Computed values

tetragonal barium tetrafluorostannate, two-dimensional (2D) nanosheet, N = 2 layers | PBE+D3 | ionization energy 5.59 eV
WMoTe2Se2, sheet | DFT-PBE | ionization energy 4.84 eV
ordered Cd<sub>0.75</sub>Zn<sub>0.25</sub>Te(010) slab [Cm, monoclinic], 11.3 Å thick | DFT-PBEsol | ionization energy 5.32 eV
AlSb [F-43m], (110) surface, 13.1 Å film | HSEsol | ionization energy 5.33 eV [experiment: ionisation energy 5.15 eV (single crystal, (110) face, photoelectric threshold)]
B1 N1 [P-6m2, hexagonal], 2D form, 2 layers thick | DFT (LDA) (remark: doubtful) | ionization energy 6.24 eV
Cd1 S1(10-10) slab [P6<sub>3</sub>mc, hexagonal], 3.6 Å thick | DFT-PBE | ionization energy 5.77 eV [experiment: Cd1 S1 (phase not stated): ionisation energy 7.26 eV (photothreshold)]
ZnSiN2 [R3m], (11-20) surface, 7.6 Å film | DFT-PBE | ionization energy 5.52 eV
Bi1 I6 Sb1 [R3, rhombohedral], 2D form, 1 layer thick | r2SCAN+D3(BJ) | ionization energy 6.42 eV
ordered RbCl<sub>0.5</sub>Br<sub>0.5</sub>(110) slab [P4/mmm, tetragonal], 5.8 Å thick | PW91 | ionization energy 5.50 eV
rock-salt PbTe(001) slab [Fm-3m, cubic], 9.8 Å thick | DFT-HSE06 | ionization energy 4.93 eV [experiment: PbTe (Fm-3m): ionisation energy 5 eV (photoemission threshold)]
As1 Br2 Pb2 Rb1(11-20) slab [P-6m2, hexagonal], 8.6 Å thick | HSEsol | ionization energy 4.45 eV
zinc-blende ZnTe(110) slab, 6.6 Å thick | WC | ionization energy 5.29 eV [experiment: ionisation energy 5.75 eV ((110) face)]
S1 Te1 W1, 2D form | DFT-r2SCAN (remark: doubtful) | ionization energy 4.40 eV
Bi1 Sb1 Se3 [R3m, rhombohedral], 2D form, 2 layers thick | PBE+D3 (remark: doubtful) | ionization energy 5.33 eV
Bi1 Sb1 Te3 [R3m, rhombohedral], 2D form, 1 layer thick | HSE06@PBE (remark: doubtful) | ionization energy 5.23 eV
Mg1 O3 Zn2(010) slab [Imm2, orthorhombic], 14.5 Å thick | HSE06@PBE | ionization energy 7.66 eV